Calculated properties

At the r2SCAN+U and HSE06 level, CrSr₃SbO₇ (I4mm) shows an ε∞ of 3.83, an ε_ion of 12.0, an index of refraction (n) of 1.96, a birefringence Δn of 0.000, a normal-incidence reflectance below the band gap of 0.105 and an electronic polarizability αe of 18.7 Å³ per formula unit.
At the HSE06 level, RhLi₃H₄ (Cmcm) shows an ε∞ of 8.71, an index of refraction (n) of 2.95, a birefringence Δn of 2.092, a normal-incidence reflectance below the band gap of 0.244 and an electronic polarizability αe of 12.6 Å³ per formula unit.
At the r2SCAN and r2SCAN+rVV10 level, In₃AsS₃ (Cm) shows an ε∞ of 6.64, an ε_ion of 6.52, an index of refraction (n) of 2.58, a birefringence Δn of 0.147, a normal-incidence reflectance below the band gap of 0.194 and an electronic polarizability αe of 29.8 Å³ per formula unit.
Measurements on Cs2Mo3O12Te (P63) find a size of the birefringence of 0.184 (for light of 546.1 nm). According to HSE06, Cs₂Mo₃O₁₂Te (P6₃) has an ε∞ of 3.89, an index of refraction (n) of 1.97, a birefringence Δn of 0.110, a normal-incidence reflectance below the band gap of 0.107 and an electronic polarizability αe of 34.4 Å³ per formula unit.
According to r2SCAN+U and HSE06, CoMgO₂ (P2₁/m) has an ε∞ of 3.83, an ε_ion of 7.55, an index of refraction (n) of 1.96, a birefringence Δn of 0.045, a normal-incidence reflectance below the band gap of 0.105 and an electronic polarizability αe of 4.40 Å³ per formula unit.
At the r2SCAN+U and HSE06 level, Fe₈MnZn₃O₁₆ (P4̄m2) shows an ε∞ of 4.90, an ε_ion of 10.6, an index of refraction (n) of 2.21, a birefringence Δn of 0.012, a normal-incidence reflectance below the band gap of 0.143 and an electronic polarizability αe of 41.0 Å³ per formula unit.
According to HSE06, AuLaS₂ (Pnnm) has an ε∞ of 6.41, an index of refraction (n) of 2.53, a birefringence Δn of 0.211, a normal-incidence reflectance below the band gap of 0.188 and an electronic polarizability αe of 15.5 Å³ per formula unit.
According to HSE06, FeYBa₂O₆ (Fm3̄m) has an ε∞ of 5.84, an index of refraction (n) of 2.42, a birefringence Δn of 0.000, a normal-incidence reflectance below the band gap of 0.172 and an electronic polarizability αe of 20.3 Å³ per formula unit.
According to r2SCAN, KTaB2O6 (Pmn21) (remark: has imaginary modes) has an ε∞ of 3.05, an ε_ion of 8.58, an index of refraction (n) of 1.75, a birefringence Δn of 0.028, a normal-incidence reflectance below the band gap of 0.074 and an electronic polarizability αe of 13.1 Å³ per formula unit.
According to HSE06, TiPdO₄ (Cmmm) has an ε∞ of 8.25, an index of refraction (n) of 2.87, a birefringence Δn of 0.312, a normal-incidence reflectance below the band gap of 0.234 and an electronic polarizability αe of 10.7 Å³ per formula unit.
According to r2SCAN, AlMg₂AgS₄ (I4̄2m) has an ε∞ of 4.44, an ε_ion of 2.43, an index of refraction (n) of 2.11, a birefringence Δn of 0.059, a normal-incidence reflectance below the band gap of 0.127 and an electronic polarizability αe of 22.4 Å³ per formula unit.
At the r2SCAN level, neodymium oxytungstate (Nd₂WO₆) (P2₁2₁2₁) shows an ε∞ of 4.36, an ε_ion of 13.8, an index of refraction (n) of 2.09, a birefringence Δn of 0.034, a normal-incidence reflectance below the band gap of 0.124 and an electronic polarizability αe of 16.2 Å³ per formula unit.
According to HSE06, 6H-perovskite Ru₂ZnBa₃O₉ has an ε∞ of 5.11, an index of refraction (n) of 2.26, a birefringence Δn of 0.202, a normal-incidence reflectance below the band gap of 0.149 and an electronic polarizability αe of 28.3 Å³ per formula unit.
According to r2SCAN+U and HSE06, Bi2FeGaO6 (Cm) (remark: has imaginary modes) has an ε∞ of 5.22, an index of refraction (n) of 2.29, a birefringence Δn of 0.180, a normal-incidence reflectance below the band gap of 0.153, an electronic polarizability αe of 18.6 Å³ per formula unit and a highest longitudinal-optic (LO) polar mode frequency of 704 cm-1.
According to HSE06, RuC4O4 (Ibam) has an ε∞ of 3.47, an index of refraction (n) of 1.86, a birefringence Δn of 0.383, a normal-incidence reflectance below the band gap of 0.091 and an electronic polarizability αe of 14.6 Å³ per formula unit.
According to HSE06, SnMg₂SiP₄ (I4̄) has an ε∞ of 7.66, an index of refraction (n) of 2.77, a birefringence Δn of 0.078, a normal-incidence reflectance below the band gap of 0.220 and an electronic polarizability αe of 30.1 Å³ per formula unit.
According to r2SCAN and HSE06, Y₁₅GdO₂₄ (C2) has an ε∞ of 3.52, an ε_ion of 9.09, an index of refraction (n) of 1.88, a birefringence Δn of 0.001, a normal-incidence reflectance below the band gap of 0.093 and an electronic polarizability αe of 65.3 Å³ per formula unit.
In the lab, AgCl (Fm-3m) shows an electronic permittivity of 4.01 (NaCl type) and a refractive index of 2.0224 (at 1000 nm, 293 K). According to r2SCAN, rock-salt AgCl (Fm-3m) has an ε∞ of 4.52, an ε_ion of 6.44, an index of refraction (n) of 2.13, a birefringence Δn of 0.000, a normal-incidence reflectance below the band gap of 0.130 and an electronic polarizability αe of 5.50 Å³ per formula unit.
In experiments on LiHF2 (R-3m), the refractive index is 1.319 (at 589 nm, middle principal value). At the HSE06 level, lithium hydrogen fluoride (LiHF₂) (R3̄m) shows an ε∞ of 1.85, an index of refraction (n) of 1.36, a birefringence Δn of 0.099, a normal-incidence reflectance below the band gap of 0.023 and an electronic polarizability αe of 1.75 Å³ per formula unit.
At the r2SCAN level, SnZrO₄ (I4̄m2) shows an ε∞ of 3.94, an ε_ion of 7.07, an index of refraction (n) of 1.99, a birefringence Δn of 0.010, a normal-incidence reflectance below the band gap of 0.109 and an electronic polarizability αe of 9.98 Å³ per formula unit.
At the HSE06 level, Cd₂CaSb₂ (P3̄m1) shows an ε∞ of 12.5, an index of refraction (n) of 3.54, a birefringence Δn of 0.085, a normal-incidence reflectance below the band gap of 0.313 and an electronic polarizability αe of 26.9 Å³ per formula unit.
According to HSE06, RuInBa₂O₆ (Fm3̄m) has an ε∞ of 5.25, an index of refraction (n) of 2.29, a birefringence Δn of 0.000, a normal-incidence reflectance below the band gap of 0.154 and an electronic polarizability αe of 19.4 Å³ per formula unit.
At the HSE06 level, AuBiO₂ (P2₁/m) shows an ε∞ of 6.10, an index of refraction (n) of 2.47, a birefringence Δn of 0.180, a normal-incidence reflectance below the band gap of 0.180 and an electronic polarizability αe of 10.5 Å³ per formula unit.
At the r2SCAN level, tetragonal diruthenium trisilicide shows an ε∞ of 19.5, an ε_ion of 82.6, an index of refraction (n) of 4.42, a birefringence Δn of 0.121, a normal-incidence reflectance below the band gap of 0.398 and an electronic polarizability αe of 14.1 Å³ per formula unit.